Calculated properties

With optB88-vdW, we obtain for Ti2N2ClBr [Pmm2] a formation energy of -1.79 eV/atom.
With DFT-PBEsol, we obtain for Ni3Au3Sn2 [Pm, #6] ((001) plane strained biaxially by +1%, remaining dimensions unchanged) (remark: doubtful: the average over energy may be far from the value at the Fermi level itself, and can even change the other way) a density of states within about 0.2 eV of the Fermi level of 0.533 states/eV per atom.
Calculations on ordered Cd0.5Zn0.5O [P4/nmm, #129] (constrained to the GeZnO2 lattice) with DFT-PBEsol yield a density of states within about 0.2 eV of the Fermi level of 0.313 states/eV per atom.
Calculations on K2WCl6 [Fm-3m] (-0.5% biaxial strain in the (001) plane) with DFT-PBE yield a volume of 27.6 Å³/atom.
With DFT-PBE, we obtain for NaInZr2O6 [P4/mmm] (remark: doubtful: it includes the strain energy of another functional's geometry) a formation energy of -2.40 eV/atom.
As measured, NbAs (I41md) has a Debye temperature of 450 K (Weyl semimetal phase, single crystal, calorimetric, thermal relaxation calorimetry). Calculations on NbAs [I4_1md, #109] with SevenNet-l3i5 (machine-learned potential) yield an elastic constant C44 of 73.73 GPa, a Poisson's ratio (Hill average) of 0.323, a longitudinal speed of sound in a polycrystal of 5.917 km/s, a transverse speed of sound in a polycrystal of 3.025 km/s and an elastic Debye temperature of 386.0 K.
With DFT-PBEsol, we obtain for Fe3Pt5 [Pm, #6] (constrained to the Fe3Co5 lattice) a density of states within about 0.2 eV of the Fermi level of 1.053 states/eV per atom, a spin polarisation near the Fermi level of 10.50 % and a largest spin moment on one atom of 1.461 μB.
Calculations on ordered Ta0.5Nb0.5 [Cmmm, #65] with DFT-PBE yield a density of 12.46 g/cm³, a mean distance to the nearest neighbour of 2.870 Å, a lattice constant a of 3.315 Å, a lattice constant b of 4.696 Å, a lattice constant c of 4.687 Å and a mean distance from the Nb site to its 8 nearest neighbours of 2.872 Å.
Calculations on ordered Ba0.5Sr0.5ZrO3 [Amm2, #38] ((010) in-plane biaxial strain of +1.5%) with DFT-PBE yield a volume of 15.2 Å³/atom.
Calculations on TaHf2NbGe4 [Pmmm] with DFT-PBEsol yield a density of 11.07 g/cm³, a mean distance to the nearest neighbour of 2.660 Å, a lattice constant a of 3.746 Å, a lattice constant b of 4.826 Å, a lattice constant c of 7.640 Å and a mean distance from the Ge site to its 12 nearest neighbours of 2.936 Å.
Calculations on ordered Zr0.25Ti0.75Si0.75Ge0.25 [Pm, #6] (constrained to the NbTi3Si3Ge lattice) with DFT-PBEsol yield a density of states within about 0.2 eV of the Fermi level of 0.323 states/eV per atom.
With DFT-PBEsol, we obtain for K2MgHfO4 [C2/m, #12] (+1% strain applied along the [001] axis) a longest distance from K to its first shell of neighbours of 2.702 Å and a mean transverse strain of -0.206 %.
Calculations on ordered In0.25Ga0.25Al0.5Sb [Pm, #6] with HSE06@PBE yield a calculated smallest direct gap of 0.629 eV.
Calculations on In4Sb3P [P-43m] (-0.75% uniaxial strain along [110]) with DFT (LDA) yield a lowest optical phonon at the zone centre (negative if imaginary) of 40.53 cm⁻¹.
With DFT-HSE06, we obtain for ordered In0.5Ga0.25Al0.25Sb0.25As0.75 [Pmm2, #25] (+2% strain applied along the [010] axis) a calculated band gap of 0.90 eV.
With SevenNet-l3i5 (machine-learned potential), we obtain for thorium brannerite (ThTi2O6) (+3% strain applied along the [001] axis) an energy relative to the unstrained cell of 7.227 meV/atom and a uniaxial stress, positive in tension of 5.684 GPa.